Computed values

Task: estimate the rSCAN result for stannite Cu2HgSnSe4 (I-42m) (+4.5% uniaxial strain along [001]).
Answer: cell volume per atom 25 Å³ per atom
Measurements on unstrained Cu2HgSnSe4 (I-42m) find a volume of 24.25 Å³/atom (diffraction).

Task: estimate the LDA result for orthorhombic NiPtMn2 (Pmmm, #47) (remark: doubtful).
Answer: cell volume per atom 11 Å³ per atom

Q: What does PBEsol give for tetragonal VTiO4 (I-4m2, #119) (initial space group Imm2)?
A: The cell volume per atom is 11 Å³ per atom.

Q: What does PBEsol give for monoclinic SnAg4SrO4 (C2, #5) (remark: doubtful: it relaxed to a cell whose proportions differ from the given one's by over 8%)?
A: The cell volume per atom is 16 Å³ per atom.

Task: estimate the r2SCAN result for tetragonal Hf2CaBaO6 (I-42m, #121).
Answer: cell volume per atom 14 Å³ per atom

Q: What does CHGNet 0.3.0 (machine-learned potential) give for Te3MoO12 (Pmm2)?
A: The cell volume per atom is 14 Å³ per atom.

Q: What does PBE+D2 give for tetragonal ordered Sc0.5Al0.5N (P4/mmm, #123) ((100) plane strained biaxially by +0.8%)?
A: The cell volume per atom is 10 Å³ per atom.

Task: estimate the PET-OMat-S (machine-learned potential) result for tetragonal InAlB2Sb4 (P-4m2, #115) ((110) plane strained biaxially by +1%).
Answer: cell volume per atom 25 Å³ per atom

Q: What does rev-vdW-DF2 give for monoclinic AlB2N3 (Cm, #8)?
A: The cell volume per atom is 9 Å³ per atom.

Q: What does CHGNet 0.3.0 (machine-learned potential) give for Mo2Co2Ni (I4/mmm) (+0.75% biaxial strain in the (110) plane)?
A: The cell volume per atom is 13 Å³ per atom.

Q: What does PBE give for KPd2O3 (R-3m)?
A: The cell volume per atom is 17 Å³ per atom.
When it is measured, the volume is 16.66 Å³/atom (293 K, diffraction).

Q: What does PBEsol give for orthorhombic BaB3C5 (Amm2, #38)?
A: The cell volume per atom is 14 Å³ per atom.